Simulation summary

With PBEsol, we obtain for Ti2ZnSn in Pmmm (at 1.5 GPa) a D(E) averaged from about 0.2 eV below to about 0.2 eV above EF of 0.753 states/eV per atom and a Fermi velocity averaged over the Fermi surface of 3.261 10⁵ m/s.
With mBJ, we obtain for Al8In2P5Sb5 in Cm (+3% uniaxial strain along [010]) a conduction-band effective mass of 0.50 m0.
With PBE0@PBE, we obtain for an ultrathin sheet of PtS3SeSn a calculated minimum direct band gap of 3.148 eV.
With PBEsol, we obtain for AgBi2BrS3 in P21/m a conduction-band effective mass of 0.30 m0.
With SevenNet-0 (machine-learned potential), we obtain for AlNbO4 (aluminum niobate) in P21/c (remark: without LO-TO splitting) a highest-frequency Γ mode without LO–TO splitting of 759 cm⁻¹.
With r2SCAN, we obtain for Cu3Au-type Ir3Sc (on the lattice of ScPt3) a D(E) averaged from about 0.2 eV below to about 0.2 eV above EF of 1.038 states/eV per atom and a Fermi velocity averaged over the Fermi surface of 3.852 10⁵ m/s.
Calculations on AsGa2N in P-4m2 (+1.12% shear strain between [100] and [001]) with LDA yield a strain energy Es of 0.445 meV per atom and a shear stress τ of 0.781 GPa.
With PET-OMat-S (machine-learned potential), we obtain for Ni4Rh in R-3m a volume per atom of 11.6 Å3/atom.
With PBEsol, we obtain for Pd2Ni2SiGe3 in Pm (-2% biaxial strain in the (001) plane) a D(E) averaged from about 0.2 eV below to about 0.2 eV above EF of 0.300 states/eV per atom, a strain energy Es of 8.131 meV per atom and an avg. in-plane stress (+ = tension) of -4.483 GPa.
With MACE-MPA-0 (machine-learned potential), we obtain for Bi2NiO6Sn in Cm (remark: not the ground state) a volume per atom of 14.2 Å3/atom.
Calculations on HfS6SnZr in P3m1 (-2% biaxial strain in the (0001) plane) with HSE06@PBE yield a calculated Eg of 1.64 eV.
With PBE, we obtain for CuIr in P-3m1 a D(E) averaged from about 0.2 eV below to about 0.2 eV above EF of 0.796 states/eV per atom.
With WC, we obtain for WSi2 (tungsten disilicide) in Fm-3m (remark: doubtful: it includes the strain energy of another functional's geometry) a total energy with respect to the MoSi2 structure type of 898.2 meV per atom.
With r2SCAN, we obtain for MnN2Na4S in P4/mmm (at 6 GPa) a volume per atom of 13.9 Å3/atom.
As measured, unstrained MoSi2 (β, CrSi2 type, P6222) has a = 4.596, c = 6.55 Å and a density of 6.32 g/cm³. Calculations on beta-MoSi2 in P6222 (+1% biaxial strain in the (0001) plane) with PBE yield a cell length a of 4.664 angstrom, a lattice constant c of 6.575 angstrom, a mass per unit volume of 6.119 g/cm3, a mean nearest-neighbour (NN) spacing of 2.566 angstrom, a minimum first-shell coordination distance d_min of Si of 2.561 angstrom and a longest Si–neighbour distance in the first coordination sphere of 2.715 angstrom.
Calculations on AgW in Cmme with MS2 yield a D(E) averaged from about 0.2 eV below to about 0.2 eV above EF of 0.477 states/eV per atom and a Fermi velocity averaged over the Fermi surface of 5.715 10⁵ m/s.
Calculations on ordered Sn0.25Ge0.5Si0.25 in Cm (-1.5% uniaxial strain along [100]) with PET-OMat-S (machine-learned potential) yield a volume per atom of 25.6 Å3/atom.
Experiment gives Rb2Se (Fm-3m) at ambient pressure a volume of 42.97 Å³/atom (diffraction). Calculations on Rb2Se (rubidium selenide) in P63/mmc (at 0.5 GPa) with PBE yield a volume per atom of 36.5 Å3/atom.
Experiment gives unstrained Si (phase not stated) a smallest direct gap of 3.4 eV (4.2 K, at the Γ point). With HSE06, we obtain for 2H-silicon (+2.4% biaxial strain in the (0001) plane) a calculated minimum direct band gap of 1.253 eV.
With PBEsol, we obtain for ordered Hf0.5Ti0.5Te2 in P-4m2 a volume per atom of 27.6 Å3/atom.
Calculations on beta-cobalt aluminide with PBEsol yield a volume per atom of 11.2 Å3/atom.
Calculations on Mo2S3Te in Imm2 (-1.6% uniaxial strain along [100]) with PET-MAD-S 1.6+D3(BJ) (machine-learned potential) yield a strain energy Es of 2.756 meV per atom and a uniaxial stress (tension positive) of -2.815 GPa.
Calculations on GaIn5N6 in R3 with GFN1-xTB (tight binding) yield a volume per atom of 16.5 Å3/atom.
Calculations on Ge2O6TiZr in Pmm2 with SevenNet-l3i5 (machine-learned potential) yield a volume per atom of 14.3 Å3/atom.
With PBE, we obtain for In2Si2O7 (indium disilicate) in C2/m (+2% biaxial strain in the (001) plane, other dimensions held) a strain energy Es of 9.534 meV per atom and an avg. in-plane stress (+ = tension) of 5.824 GPa.
With r2SCAN, we obtain for MoO6Te in P4/mbm (at 20 GPa) a dilatation ΔV/V of -9.992 %.
With rev-vdW-DF2, we obtain for RuO4 in C2/c (+1.6% uniaxial strain along [001]) a volume per atom of 15.4 Å3/atom.
Calculations on Mo4S3Se5 in Pm (-1% uniaxial strain along [100]) with HSE06@PBE yield a calculated minimum direct band gap of 1.577 eV.
Calculations on an ultrathin sheet of Cl5IPb3 with PBEsol yield a directionally averaged hole effective mass (harmonic mean) of 2.066 m0.
Calculations on Hf2O8TiV in Pm with r2SCAN (remark: doubtful: it includes the strain energy of another functional's geometry) yield a formation enthalpy of -3.30 eV/atom.
Calculations on ordered GaTe0.25Se0.75 in P3m1 (+0.75% shear strain between [1-100] and [0001]) with PET-OMat-S+D3(BJ) (machine-learned potential) yield a strain energy Es of 0.038 meV per atom and a shear stress τ of 0.065 GPa.
Experiment gives Sr2NiWO6 (I4/m) an ordered moment of 1.9 μB (for Ni, give or take 0.2, at 1.5 K, by neutron diffraction, on a powder). With LDA+U, we obtain for cubic strontium nickel tungstate in Fm-3m a highest spin moment of any atom of 1.665 Bohr magnetons.